compound & space group & case & method & remark & result & measured \\
\hline
γ-Mg2GeO4 & - & +2% biaxial strain in (001), no Poisson relaxation & PBEsol & - & strain energy per atom 9.274 meV atom⁻¹; ⟨σ∥⟩ (tension positive) 7.019 GPa & - \\
Ca2PdAu & Fm-3m & - & revTPSS & - & average DOS within approximately ±0.2 eV of the Fermi level 0.449 states/eV per atom; mean Fermi velocity ⟨vF⟩ 7.076 10⁵ m/s & - \\
AgHgPSe4 & Pc & - & r2SCAN & - & mean electronic dielectric constant ε∞ 8.378; long-wavelength refractive index n∞ averaged over polarisation directions 2.894 & - \\
orthorhombic Ti3Ni3In2Ga & Amm2 & - & r2SCAN & - & density ρ 7.552 g/cm^3; mean distance to the closest neighbouring atom 2.512 Å; a-axis length 3.205 Å; cell length b 12.12 Å; cell parameter along the c axis 7.005 Å; mean Ga–neighbor distance (4 nearest neighbors) 2.424 Å & - \\
tetragonal CoNi2Ga & P4/mmm & uniaxial strain ∥ [001]: -1% & r2SCAN+rVV10 & - & average DOS within approximately ±0.2 eV of the Fermi level 0.584 states/eV per atom; mean Fermi velocity ⟨vF⟩ 2.874 10⁵ m/s; spin polarization near the Fermi level -63.68 %; max. atomic spin moment ms 1.785 μ_B; strain energy per atom 0.471 meV atom⁻¹; stress along the uniaxial loading direction (positive for tension) -1.323 GPa & - \\
orthorhombic FrCs3I4 & Cmmm & - & PBEsol & - & volume 56.5 Å³/atom & - \\
delafossite ScCuO2 & R-3m & -3.6% uniaxial strain along [0001], other dimensions held & sX-LDA & - & computed lowest direct bandgap 4.091 eV & unstrained ScCuO2 (3-layer polytype, R-3m): optical gap = 3.88 eV (powder, UV-vis absorption spectra) \\
B8 MgTe & - & - & HSE06 & - & computed VBM–CBM gap 1.47 eV & MgTe (zincblende, F-43m): band gap = 3.4 eV (direct, low temperature) \\
YFe2P2 & I4/mmm & on the lattice of YRu2P2 & HSE12s & - & computed VBM–CBM gap 0.00 eV & - \\
kesterite-type Cu2ZnSnSe4 & - & P = 3 GPa & PBEsol & without LO-TO splitting & highest Γ-point phonon frequency 237 1/cm & Cu2ZnSnSe4 (I-4) at ambient pressure: highest zone-centre phonon = 236 cm⁻¹ (powder, Raman) \\
orthorhombic Nb2Mo4CuPt & Pmmm & - & PET-OMat-S (machine-learned potential) & - & lowest zone-center optical phonon frequency (negative if imaginary) 58.40 1/cm & - \\
body-centered cubic Sr & - & - & HSE06 & doubtful: it includes the strain energy of another functional's geometry & energy relative to the face-centred cubic (fcc) structure 29.37 meV atom⁻¹ & - \\
K4TlF5 & I4 & on the lattice of Rb4TlF5 & r2SCAN & - & computed VBM–CBM gap 4.87 eV & - \\
cubic Ti3TaN & Pm-3m & - & PBEsol & - & bulk modulus B 193 GPa & - \\
orthorhombic Cs2La2ZnCdTe6 & Amm2 & - & PBEsol & - & harmonic mean of the directional hole effective masses 0.447 m0; frequency of the highest optical mode at Γ in the computed cell 180.6 1/cm; energy relative to the composition-weighted average of CsLaCdTe3 and CsLaZnTe3 in their Cmcm forms 0.506 meV atom⁻¹ & - \\
monoclinic ZrVC & P21/m & - & PBEsol+DMFT & - & computed VBM–CBM gap 0.00 eV & - \\